Simulation summary

Crystal  Space group  Case  Method  Remark  Volume [Å3/atom]  measured
ScGaAl2N4  Cmmm  -1.2% uniaxial strain along [100]  TM  -  9.4  -
HfTi2Au2NiAl3  Amm2  -  AM05  -  16.1  -
TiIrCoGe  I-4m2  -1% uniaxial strain along [001]  HSE  -  13.2  -
CsSnBr3  R-3c  -  PET-OMAD-S (machine-learned potential)  -  37.7  -
2H-NbS2  P63/mmc  -1.2% biaxial strain in the (0001) plane  HSE06+D3(BJ)  -  17.3  -
C15 NbCo2  Fd-3m  -  GGA-PBEsol  -  12.2  volume 12.95 Å³/atom (diffraction)
Ta2TiCo9  P-3m1  -  GGA-PBEsol  -  11.4  -
BaLaPd2Sb2  P-3m1  -  r²SCAN  -  27.9  -
NiCu2In4  R-3m  +3% biaxial strain in the (0001) plane  r²SCAN  -  19.8  -
Ta4AlW5  P4/mmm  -1% biaxial strain in the (001) plane  EAM (force field)  -  16.7  -
CaGaAlSe4  Cmcm  -  TM  -  26.0  -
zinc-blende AlN  -  +3% uniaxial strain along [001]  PET-MAD-S 1.6 (machine-learned potential)  -  10.6  unstrained AlN (P63mc): volume 10.43 Å³/atom (diffraction)
Hf4RhAg  P4/mmm  -  PET-MAD-S 1.6 (machine-learned potential)  -  19.6  -
Zn3CdIn2P2N8  P1  -  SG4  -  11.9  -
MoP2  C2/m  -  WC  -  14.5  -
In3AlSb2As2  Pmm2  -  GGA-PBEsol  -  29.8  -
RhSi  P21/c  -  HSE  -  13.0  volume 13.04 Å³/atom (diffraction)
InAl5As3Sb3  P3m1  -  HSE  -  27.0  -
layered LiMnO2  -  -  r²SCAN  not the ground state  9.2  LiMnO2 (Pmmn): volume 9.26 Å³/atom (diffraction)
CrAlSe3  Cmc21  -  r2SCAN+rVV10  -  22.4  -
AuSnAs  P3m1  -  HSE  -  21.7  -
SrCuO2  Cmcm  -3% biaxial strain in the (010) plane  PET-OMAD-S (machine-learned potential)  -  13.5  -
Sc2In2C  R-3m  -  MACE-MPA-0 (machine-learned potential)  -  20.4  -
Sr2Nb2O7  C2/m  -  HSE  -  17.8  Sr2Nb2O7 (Cmc21): volume 13.58 Å³/atom (diffraction)
Sc2TiZn  P4/mmm  -  PET-MAD-S 1.6 (machine-learned potential)  -  19.7  -
KPF6  Fm-3m  -  LDA  -  17.3  KPF6 (Pa-3): volume 14.32 Å³/atom (diffraction)
MgTe  F-43m  -  r²SCAN  -  33.8  MgTe (P63mc): volume 33.00 Å³/atom (diffraction)
PtIr2Si4  R-3m  at 3 GPa  GGA-PBEsol  -  15.1  -
SrInClBr2  P21/m  -2.4% biaxial strain in the (001) plane  MACE-MPA-0 (machine-learned potential)  -  36.2  -
GeS  P3m1  -  LDA  doubtful: it relaxed to a cell whose proportions differ from the given one's by over 8%  21.0  GeS (Pnma): volume 20.54 Å³/atom (diffraction)
Hf3Si2  P4/mbm  +0.5% biaxial strain in the (001) plane  vdW-DF-cx  -  17.8  -
CuCo5  P-62m  -  PET-OMat-S (machine-learned potential)  -  11.0  -